DFT results

Formula, Space group, Theory, Remark, Result, lab value
Ba3NiGe2O8, "P-3m1, No. 164", r2SCAN+U, -, n(Ba 5p) per atom summed over filled states 5.9; occupied Ba 5p band center relative to the valence band maximum -10.22 eV; n(Ni 3d) per atom summed over filled states 8.2; occupied Ni 3d band center relative to the valence band maximum -2.54 eV; n(Ge 4s) per atom summed over filled states 0.5; occupied Ge 4s band center relative to the valence band maximum -6.37 eV, -
FeGaAl, "Pmmm, No. 47", r2SCAN, "metallic, and in good metals electrons carry most of the heat", Pugh ratio (K/G) 1.54; speed of sound (longitudinal) 6.15 km/s; S-wave velocity VS 3.63 km/s; mean acoustic wave velocity 4.02 km/s; Debye temperature 480 K; minimum lattice thermal conductivity 1.2 W m⁻¹ K⁻¹, -
KGdGeS4, P21, r2SCAN+rVV10, -, shear modulus G 17.2 GPa; Young modulus 43.0 GPa; Poisson's ratio σ 0.25; ρ 3.76 g/cm3; bulk modulus 27.6 GPa; universal anisotropy 1.0, -
Cd3In2Br8, "C2/m, No. 12", r2SCAN+rVV10 shifted to the HSE06 gap, -, real part of the refractive index for E ∥ b at 589 nm 2.12; principal index of refraction at λ = 589 nm with vibration direction 16° from c 2.14; refractive index for 589 nm light polarised at an angle of 34° to the a-axis 2.23, -
K2Mn(SO4)F3, "P21/c, No. 14", r2SCAN+U, -, electron effective mass along a 13 m_e, -
Mg2ZrRh4Sn, P4/mmm, r2SCAN, -, bare Drude plasma energy 3.37 eV; smallest principal Drude plasma energy ħω_p 3.21 eV; lowest volume plasmon energy Ep 15.42 eV; solar absorptance of an opaque sample 47 %; T_lum (film thickness 10 nm) 22 %; width of the energy range where the principal components of Re ε differ in sign 0.00 eV, -
LaRh2Sn, "Pmmn, No. 59", r2SCAN, -, n(La 5d) per atom summed over filled states 1.9; centroid of the occupied La 5d PDOS (EF = 0) -2.41 eV; n(La 4f) per atom summed over filled states 0.2; centroid of the occupied La 4f PDOS (EF = 0) -1.66 eV; n(Rh 4d) per atom summed over filled states 8.5; centroid of the occupied Rh 4d PDOS (EF = 0) -2.07 eV, -
Rb4P2S6·6H2O, "P21/c, No. 14", r2SCAN, -, main component Vzz of the EFG tensor at P -0.66 ×10²¹ V/m²; asymmetry parameter of the electric field gradient at P 0.08, -
La4NiBi2, "I4/mmm, No. 139", r2SCAN+rVV10, -, product of resistivity and electron mean free path along the least favourable axis 33.2 ×10⁻¹⁶ Ω m², -
MnPt8, "Immm, No. 71", r2SCAN, "metallic, and in good metals electrons carry most of the heat", Pugh ratio (K/G) 3.20; speed of sound (longitudinal) 4.26 km/s; S-wave velocity VS 2.00 km/s; mean acoustic wave velocity 2.25 km/s; Debye temperature 271 K; minimum lattice thermal conductivity 0.75 W m⁻¹ K⁻¹, -
Hf3Zr2In2, "C2/m, No. 12", r2SCAN, -, width of the energy range where the principal components of Re ε differ in sign 0.00 eV; mean imaginary part of the interband dielectric function from 800 to 2500 nm 41, -
K4Fe3F12, C2/m, HSE06, -, calculated minimum direct band gap 4.29 eV, -
Rb3TcN3, "P21/c, No. 14", r2SCAN, -, distance between the nearest technetium and nitrogen atoms 1.77 Å; distance between the nearest rubidium and nitrogen atoms 2.71 Å, -
Sc2Rh5AgB2, "P4/mbm, No. 127", r2SCAN, -, 450 nm reflectance 50 %; 550 nm reflectance 54 %; 633 nm reflectance 59 %; 650 nm reflectance 59 %, -
V6CoIr, Pm-3, r2SCAN, -, net spin moment 0.00 Bohr magnetons per atom, -
hexagonal close-packed Pd, -, r2SCAN, -, main component Vzz of the EFG tensor at Pd -1.84 ×10²¹ V/m²; asymmetry parameter of the electric field gradient at Pd 0.01; Pd NQCC (absolute value) 29.3 MHz; highest pure quadrupole resonance frequency of palladium 8.79 MHz, -
VMoO5, Cm, HSE06, -, maximum magnitude of the atomic-sphere moment μ(V) 0.67 μ_B, "VMoO5 (P4/n): ordered moment 0.41 μB (for V, 2 K, neutron powder diffraction)"
ZrVCu2Ge4, "P4mm, No. 99", r2SCAN, -, bulk modulus 132 GPa, -
SnGeVO6, "P42nm, No. 102", r2SCAN+U, -, maximum spin moment within an atomic sphere 0.82 μ_B; mean spin-splitting energy over the uppermost 1 eV of the occupied bands 0.024 eV; splitting between spin-up and spin-down bands averaged over the bottom 1 eV of empty states 0.066 eV; energy of the lowest competing magnetic order relative to the lowest altermagnetic order 2.2 meV per magnetic atom, -
La4NiIr2, "C2/m, No. 12", r2SCAN, -, product of resistivity and electron mean free path along the least favourable axis 21.4 ×10⁻¹⁶ Ω m², -
MgGe2Br6, "C2/m, No. 12", r2SCAN+rVV10, -, distance between the nearest magnesium and bromine atoms 2.65 Å; distance between the nearest germanium and bromine atoms 2.74 Å, -
Cu5Mn2O10, "P-1, No. 2", r2SCAN+U, -, n(Cu 3d) per atom summed over filled states 9.2; occupied Cu 3d band center relative to the valence band maximum -3.50 eV; n(Mn 3d) per atom summed over filled states 4.8; occupied Mn 3d band center relative to the valence band maximum -4.32 eV; n(O 2p) per atom summed over filled states 5.0; occupied O 2p band center relative to the valence band maximum -3.47 eV, -
(C6H8N4)I2, C2/m, r2SCAN+rVV10, -, distance between the nearest hydrogen and nitrogen atoms 1.03 Å; distance between the nearest carbon and hydrogen atoms 1.08 Å; nearest-neighbour spacing d(C–C) 1.40 Å; distance between the nearest hydrogen and iodine atoms 2.74 Å, -
Y6AsN2S2, "C2/m, No. 12", r2SCAN, -, bare plasma frequency ωpl 2.98 eV; rms Fermi velocity ⟨v_F²⟩^(1/2) 4.26 ×10⁵ m/s; figure of merit ρ0λ 25.7 ×10⁻¹⁶ Ω m²; lowest free-carrier plasma energy 2.46 eV; maximum plasma frequency 3.45 eV; product of resistivity and electron mean free path along the most favourable axis 20.3 ×10⁻¹⁶ Ω m², -
Ti8Bi2Te, "C2/m, No. 12", r2SCAN, -, "relative change in magnetic moment per unit volumetric strain, (dM/M)/(dV/V) 3.03; bulk modulus 101 GPa", -
CoZnSb, "F-43m, No. 216", r2SCAN, -, stiffness coefficient c11 174 GPa; stiffness coefficient c12 95.0 GPa; stiffness coefficient c44 46.9 GPa, -
Ba2BeZrS5, "Cmc21, No. 36", r2SCAN+rVV10, -, Zr NQCC (absolute value) 39.7 MHz; highest pure quadrupole resonance frequency of zirconium 11.7 MHz, -
TiGeO4, Cmmm, GW (G0W0 from r2SCAN), -, calculated minimum direct band gap 3.19 eV; quasiparticle weight at the valence band maximum 0.75; QP renormalization factor Z_CBM 0.77; calculated band gap in the presence of spin-orbit coupling 3.19 eV; calculated min. direct gap (incl. SOC) 3.19 eV, -
YMgPd2In4, Amm2, r2SCAN, -, Y-4d N(EF) per eV per Y atom 0.68; Pd-4d N(EF) per eV per Pd atom 0.14; In-5s N(EF) per eV per In atom 0.055; In-5p N(EF) per eV per In atom 0.35, -
PbCdOCl2, "P21/c, No. 14", r2SCAN, -, stiffness coefficient c46 0.3 GPa, -
Sr2PtZrO6, "Fm-3m, No. 225", r2SCAN + spin-orbit coupling, -, VB spin splitting 0.00 meV; spin-splitting parameter α of the valence band 0.00 eV Å; spin-splitting energy ΔE (CB) 0.00 meV; conduction-band spin-splitting coefficient α 0.00 eV Å, -
SrCu6Ga6, Immm, r2SCAN, -, imaginary part of the interband dielectric function at 3 eV 13; imaginary part of the interband dielectric function at 5 eV 7.3, -